Computed values

| Compound | Symmetry | System | Theory | Remark | Result | experiment |
|---|---|---|---|---|---|---|
| MgPbSSe | C2/m, No. 12 | - | optB88-vdW | - | volume 24 Å³/atom | - |
| EuAg5 | F-43m, No. 216 | - | DFT-LDA | - | density of states within about 0.2 eV of the Fermi level 0.805 states/eV per atom; spin polarisation near the Fermi level 43.02 %; largest spin moment on one atom 6.684 μB | - |
| LiAlTe2 | P3m1, No. 156 | - | r2SCAN meta-GGA | - | lattice constant a 4.069 Å; lattice constant c 7.420 Å; density 4.512 g/cm³; mean distance to the nearest neighbour 2.765 Å | a = 4.481, c = 7.096 Å (single crystal, single-crystal X-ray diffraction) |
| MgPdGa | P-6m2 | - | GGA-PBEsol | - | elastic constant C13 47.10 GPa; elastic constant C33 134.8 GPa; elastic constant C44 31.34 GPa; Drude plasma energy (mean over directions) 6.385 eV; Drude plasma energy (in the basal plane) 7.058 eV; Drude plasma energy (along c) 4.762 eV | - |
| Al2InGaPSb3 | Amm2 | - | HISS+SOC | - | volume 28 Å³/atom | - |
| Ag2HfSe3 | Imm2, No. 44 | - | GGA-PBEsol | without LO-TO splitting | top optical phonon 249 cm-1 | - |
| BaSrAgGe | R3m, No. 160 | - | GGA-PBEsol | doubtful | phonon-limited resistivity at 300 K 152 μΩ cm | - |
| AgCuIn2Se4 | I-4 | - | DFT-LDA | - | volume 25 Å³/atom | - |
| Al2CS | I-42d | - | ωB97X | - | calculated smallest direct gap 7.308 eV | - |
| Pb2Sb2O7 | C2/m, No. 12 | - | SOGGA | doubtful | hole mass (harmonic mean over directions) 1.772 m_e | - |
| ZnTe | - | +2.4% [001] uniaxial strain, lateral dimensions fixed | PBEsol+D3(BJ) | - | energy relative to the unstrained cell 3.578 meV/atom; uniaxial stress, positive in tension 1.843 GPa | - |
| BaCaLa2O5 | Immm, No. 71 | - | r2SCAN+D3(BJ)-ATM | - | mean electron mass 0.80 m_e | - |